First-principles data

| formula | space group | theory | remark | result | experiment |
|---|---|---|---|---|---|
| NaCaSb3O9 | R-3 | r2SCAN meta-GGA | - | calculated smallest direct band-gap energy E_g,dir 3.79 eV | - |
| LiZnAlF6 | P-31c | HSE06 hybrid DFT | - | calculated smallest direct band-gap energy E_g,dir 8.60 eV | - |
| CuI (copper(I) iodide) | P4_2/mnm | HSE06 hybrid DFT | - | calculated smallest direct band-gap energy E_g,dir 2.51 eV | CuI (sphalerite, F-43m): band gap 3.06 eV (298 K) |
| KSiBO4 | P31c | HSE06 hybrid DFT | - | calculated smallest direct band-gap energy E_g,dir 7.31 eV | - |
| CdP2O6 (cadmium metaphosphate) | I-4 | r2SCAN meta-GGA | - | calculated smallest direct band-gap energy E_g,dir 5.04 eV | - |
| Na8(O2)(PO4)2 | P-1 | HSE06 hybrid DFT | - | calculated smallest direct band-gap energy E_g,dir 4.80 eV | - |
| C5H3O4 | P2_1/c | r2SCAN meta-GGA | - | calculated smallest direct band-gap energy E_g,dir 3.29 eV | - |
| NaLuF4 | P4/mmm | HSE06 hybrid DFT | - | calculated smallest direct band-gap energy E_g,dir 9.07 eV | - |
| OsSi4P4 | P1 | HSE06 hybrid DFT | - | calculated smallest direct band-gap energy E_g,dir 2.57 eV | - |
| niobium technetium oxide NbTcO6 | R3 | HSE06 hybrid DFT | - | calculated smallest direct band-gap energy E_g,dir 2.75 eV | - |
| Ca2PCl | R-3m | HSE06 hybrid DFT | - | calculated smallest direct band-gap energy E_g,dir 2.55 eV | - |
| O3-NaScO2 | R-3m | HSE06 hybrid DFT | - | calculated smallest direct band-gap energy E_g,dir 6.54 eV | - |
| CoRhO2(OH)2 | Pm | HSE06 hybrid DFT | - | calculated smallest direct band-gap energy E_g,dir 3.17 eV | - |
| CdAlBr3Cl | P-1 | HSE06+D3 | - | calculated smallest direct band-gap energy E_g,dir 3.70 eV; calculated density 3.85 g/cc; formation energy with respect to competing phases 24 meV/atom | - |
| Cs2LaGaS4 | C2 | HSE06 hybrid DFT | - | calculated smallest direct band-gap energy E_g,dir 3.47 eV; calculated density 3.28 g/cc; formation energy with respect to competing phases 172 meV/atom | - |
| NbIO6 | P312 | HSE06 hybrid DFT | - | calculated smallest direct band-gap energy E_g,dir 3.17 eV | - |
| AsI3 (arsenic triiodide) | R-3 | HSE06+D3 | - | calculated smallest direct band-gap energy E_g,dir 2.85 eV; calculated density 5.30 g/cc; formation energy with respect to competing phases -75 meV/atom | density 4.73 g/cm³ (hexagonal, 298 K) |
| BeAl2O4 | P-3m1 | HSE06 hybrid DFT | - | calculated smallest direct band-gap energy E_g,dir 8.36 eV | BeAl2O4 (Pnma): band gap 9.0 eV (single crystal, 300 K, estimate from VUV reflection and luminescence excitation spectra) |
| demicheleite-(Br) (BiSBr) | Pnma | r2SCAN+rVV10 | - | calculated smallest direct band-gap energy E_g,dir 2.34 eV | BiSBr (Pnma): smallest direct gap 2.25 eV (nanostructure, optical absorption) |
| NaGaTe2 | I-42d | HSE06 hybrid DFT | - | calculated smallest direct band-gap energy E_g,dir 2.32 eV | - |
| Cs2ThB6O12 | R-3 | HSE06 hybrid DFT | - | calculated smallest direct band-gap energy E_g,dir 7.18 eV | - |
| samarium bismuth oxide Sm2Bi4O9 | Ibam | r2SCAN meta-GGA | 4f levels left out | calculated smallest direct band-gap energy E_g,dir 2.24 eV | - |
| ZrO(TeO3) | P2_1/c | HSE06 hybrid DFT | - | calculated smallest direct band-gap energy E_g,dir 4.92 eV | - |
| copper beryllium bromide CuBeBr3 | C2/m | HSE06 hybrid DFT | - | calculated smallest direct band-gap energy E_g,dir 4.24 eV | - |
| lithium thallium chloride LiTl3Cl6 | P2_1/c | HSE06 hybrid DFT | - | calculated smallest direct band-gap energy E_g,dir 2.63 eV | - |
| gamma-germanium nitride | - | HSE06 hybrid DFT | - | calculated smallest direct band-gap energy E_g,dir 3.51 eV | - |
| SbO(PO4) | C2/c | HSE06 hybrid DFT | - | calculated smallest direct band-gap energy E_g,dir 4.84 eV | - |
| TlBiO2 | C2/c | HSE06 hybrid DFT | - | calculated smallest direct band-gap energy E_g,dir 2.77 eV | - |
| KVO2(SeO3) | P2_1/c | r2SCAN meta-GGA | - | calculated smallest direct band-gap energy E_g,dir 3.82 eV | - |
| NaNO2 | Imm2 | HSE06 hybrid DFT | - | calculated smallest direct band-gap energy E_g,dir 4.59 eV | optical gap 3.14 eV (293.15 K, optical absorption edge) |
| BaPH | P2_1/m | r2SCAN+rVV10 | - | calculated smallest direct band-gap energy E_g,dir 0.98 eV | - |
| RaZnOTe | Cmcm | HSE06 hybrid DFT | - | calculated smallest direct band-gap energy E_g,dir 2.28 eV | - |